Formula & Space group & Case & Method & Remark & Highest zone-center phonon frequency [cm⁻¹] & lab value \\
\hline
Ga3AlAsP3 & Pm & - & PBEsol & without LO-TO splitting & 432 & - \\
Ba4P2ClBr & P2/m & - & r2SCAN+D3(BJ)-ATM & without LO-TO splitting & 238 & - \\
cubic Cu₃N & Pm3̄m & - & r2SCAN & without LO-TO splitting & 668 & Cu3N (cubic anti-ReO3, Pm-3m): highest zone-centre phonon 629.1 cm⁻¹ (film, FTIR reflectivity and transmissivity) \\
tetragonal Ga₂N & I4₁/amd & - & r2SCAN & without LO-TO splitting & 612 & - \\
rhombohedral Ga₃AlP₂Sb₂ & R3m & - & PBEsol & without LO-TO splitting & 427 & - \\
orthorhombic Sr₂Bi₃ & Immm & on the lattice of Ba2Bi3 & PBEsol & without LO-TO splitting & 106 & - \\
wurtzite BN & - & +2.25% shear strain between [1-100] and [11-20] & non-SCC DFTB (tight binding) & without LO-TO splitting & 966 & unstrained BN (hexagonal, P63/mmc): highest zone-centre phonon 1370 cm⁻¹ (Lorentz oscillator parameters from literature infrared data) \\
tetragonal Zr₂Ga & I4/mcm & - & HSE06 & without LO-TO splitting & 230 & - \\
cubic WMoNiAl & F4̄3m & - & HSE06 & without LO-TO splitting & 315 & - \\
tetragonal In₂GaAlAs₄ & I4̄2m & - & PBEsol & without LO-TO splitting & 327 & - \\
ZrAl3-type Pd₃In & - & +2% biaxial strain in the (100) plane & r2SCAN & without LO-TO splitting & 192 & - \\
BaAu2Sn2 & I4/mmm & +1.5% shear strain between [110] and [001] & r2SCAN & without LO-TO splitting & 136 & - \\
Ir2ZnGe & Fm-3m & - & rev-vdW-DF2 & without LO-TO splitting & 209 & - \\
Ag3AuTeSe & R3 & +1.6% biaxial strain in the (0001) plane, other dimensions held & PET-MAD-S 1.6 (machine-learned potential) & without LO-TO splitting & 195 & - \\
trigonal CdBr₂ & P3m1 & - & LDA & without LO-TO splitting & 199 & - \\
tetragonal Ti₃Rh₂Pt & P4/mmm & - & SOGGA11 & without LO-TO splitting & 270 & - \\
orthorhombic Sr₂Mg₂PdPtSi₄ & C222 & +2.25% biaxial strain in the (100) plane & PBEsol & without LO-TO splitting & 371 & - \\
NiCu2Sn4 & C2/m & +1% uniaxial strain along [001] & r2SCAN & without LO-TO splitting & 227 & - \\
tetragonal IrNiCu & I4mm & at 5 GPa & r2SCAN & without LO-TO splitting & 274 & - \\
monoclinic Cd₂Sn₂AsP₂Sb & C2 & - & PET-OMat-S (machine-learned potential) & without LO-TO splitting & 294 & - \\
monoclinic HfSn₂S₅Se & Cm & -4.5% uniaxial strain along [001] & rVV10 & without LO-TO splitting & 314 & - \\
orthorhombic Ni₄ZnCuAl₂ & Cmmm & - & r2SCAN & without LO-TO splitting & 354 & - \\
cubic Y₂PtAg & Fm3̄m & - & PBEsol & without LO-TO splitting & 170 & - \\
monoclinic HgCdS₂ & Cm & on the lattice of HgZnS2 & HSE06 & doubtful: this method may have relaxed the cell to another structure than the given one; without LO-TO splitting & 351 & - \\
rhombohedral SrAg₂PbCl₆ & R3̄ & +1.5% uniaxial strain along [1-100] & PBEsol & without LO-TO splitting & 226 & - \\
V2CrFe & Fm-3m & - & HISS & without LO-TO splitting & 343 & - \\
tetragonal LiCuSc₂Te₄ & I4̄2m & - & HSE06 & without LO-TO splitting & 289 & - \\
hexagonal TiW₃CN₃ & P6̄m2 & - & PBEsol & without LO-TO splitting & 689 & - \\
Ba2MnZn2P2O2 & I4/mmm & - & PBEsol & without LO-TO splitting & 410 & - \\
rhombohedral BaGeF₆ & R3̄m & - & r2SCAN & without LO-TO splitting & 627 & - \\
cubic Pd₇Cd & Fm3̄m & -1.2% uniaxial strain along [110] & GFN1-xTB (tight binding) & without LO-TO splitting & 191 & - \\
tetragonal SrAg₂S₂ & I4₁/amd & - & PBEsol & without LO-TO splitting & 349 & - \\